Q: What does WC give for VNb₂N₃ [Immm, no. 71]?
A: The electronic DOS in a window of about ±0.2 eV centered on the Fermi energy is 0.587 states/eV per atom, the spin polarisation in the vicinity of the Fermi level is 30.36 % and the largest local spin magnetic moment μ_spin is 1.320 Bohr magnetons.

As measured, FePd (P4/mmm) has an ordered moment of 3.01 μB (for Fe, extrapolated from room temperature to 0 K, by neutron diffraction).
Q: What does r2SCAN give for L10 FePd [P4/mmm, no. 123]?
A: The electronic DOS in a window of about ±0.2 eV centered on the Fermi energy is 0.614 states/eV per atom, the average Fermi velocity is 5.177 10⁵ m/s, the spin polarisation in the vicinity of the Fermi level is -59.44 % and the largest local spin magnetic moment μ_spin is 3.211 Bohr magnetons.

Task: estimate the LDA result for RuIr₃Ni₂Si₃ [P3m1, no. 156] (-3% uniaxial deformation along [0001], cell otherwise fixed).
Answer: electronic DOS in a window of about ±0.2 eV centered on the Fermi energy 0.671 states/eV per atom

Task: estimate the PBEsol result for cubic SrVO₃ (biaxial ε∥ = +1%, (111) plane).
Answer: electronic DOS in a window of about ±0.2 eV centered on the Fermi energy 0.317 states/eV per atom, largest local spin magnetic moment μ_spin 0.000 Bohr magnetons, strain energy 2.644 meV per atom, half-trace of the in-plane stress tensor (compression negative) 3.892 GPa and spin polarisation in the vicinity of the Fermi level 4.14 %

Q: What does r2SCAN give for AgCuAl2 [Pmm2] (+4.5% uniaxial strain along [001])?
A: The electronic DOS in a window of about ±0.2 eV centered on the Fermi energy is 0.241 states/eV per atom, the average Fermi velocity is 8.683 10⁵ m/s, the strain energy is 8.193 meV per atom and the uniaxial stress (tension positive) is 3.597 GPa.

Task: estimate the PBEsol+U result for Li₂ReMoO₆ [R3̄, no. 148].
Answer: electronic DOS in a window of about ±0.2 eV centered on the Fermi energy 0.436 states/eV per atom

In the lab, unstrained Cu2MnSnS4 (I-42m) shows an ordered moment of 4.28 μB (single crystal, for Mn, 2 K, single-crystal neutron diffraction).
Q: What does PBE give for stannite-type Cu₂MnSnS₄ (biaxial ε∥ = +0.75%, (100) plane)?
A: The electronic DOS in a window of about ±0.2 eV centered on the Fermi energy is 0.114 states/eV per atom, the spin polarisation in the vicinity of the Fermi level is 18.46 %, the largest local spin magnetic moment μ_spin is 4.121 Bohr magnetons, the strain energy is 0.393 meV per atom and the half-trace of the in-plane stress tensor (compression negative) is 0.468 GPa.

Q: What does PBE give for Mn₂AlSb [P2₁, no. 4] (biaxial ε∥ = -0.8%, (100) plane)?
A: The electronic DOS in a window of about ±0.2 eV centered on the Fermi energy is 0.496 states/eV per atom, the spin polarisation in the vicinity of the Fermi level is -45.91 %, the largest local spin magnetic moment μ_spin is 2.313 Bohr magnetons, the strain energy is 1.222 meV per atom and the half-trace of the in-plane stress tensor (compression negative) is -1.725 GPa.

Q: What does LDA give for ReSSe [R3m, no. 160] (same cell size and shape as WSSe)?
A: The electronic DOS in a window of about ±0.2 eV centered on the Fermi energy is 0.880 states/eV per atom and the average Fermi velocity is 2.750 10⁵ m/s.

Task: estimate the PBE result for CdPbO₃ [R32, no. 155] (same cell size and shape as CdSnO₃) (remark: doubtful).
Answer: electronic DOS in a window of about ±0.2 eV centered on the Fermi energy 0.066 states/eV per atom

Task: estimate the LDA result for NiSbTe₄ [P2/m, no. 10].
Answer: electronic DOS in a window of about ±0.2 eV centered on the Fermi energy 0.592 states/eV per atom

Q: What does PBE+D3(BJ) give for Li4Cu2GeSb [P-4m2]?
A: The electronic DOS in a window of about ±0.2 eV centered on the Fermi energy is 0.216 states/eV per atom.

Experimentally, LaFeO3 (orthorhombic perovskite, Pnma) has an ordered moment of 4.6 μB (for Fe).
Task: estimate the TPSS result for LaFeO₃ [Pm3̄m, no. 221].
Answer: electronic DOS in a window of about ±0.2 eV centered on the Fermi energy 0.502 states/eV per atom, spin polarisation in the vicinity of the Fermi level -66.07 % and largest local spin magnetic moment μ_spin 2.354 Bohr magnetons

Q: What does PBE+SOC give for Fe2Rh3In [P-3m1] (+1% biaxial strain in the (11-20) plane)?
A: The electronic DOS in a window of about ±0.2 eV centered on the Fermi energy is 0.979 states/eV per atom and the largest local spin magnetic moment μ_spin is 3.193 Bohr magnetons.

Task: estimate the SCAN result for Hf₂Nb₂CN₃ [I4/mmm, no. 139] (under 10 GPa).
Answer: electronic DOS in a window of about ±0.2 eV centered on the Fermi energy 0.341 states/eV per atom

Q: What does vdW-DF give for SnOS [P3m1, no. 156] (same cell size and shape as PtOS) (remark: doubtful)?
A: The electronic DOS in a window of about ±0.2 eV centered on the Fermi energy is 0.015 states/eV per atom.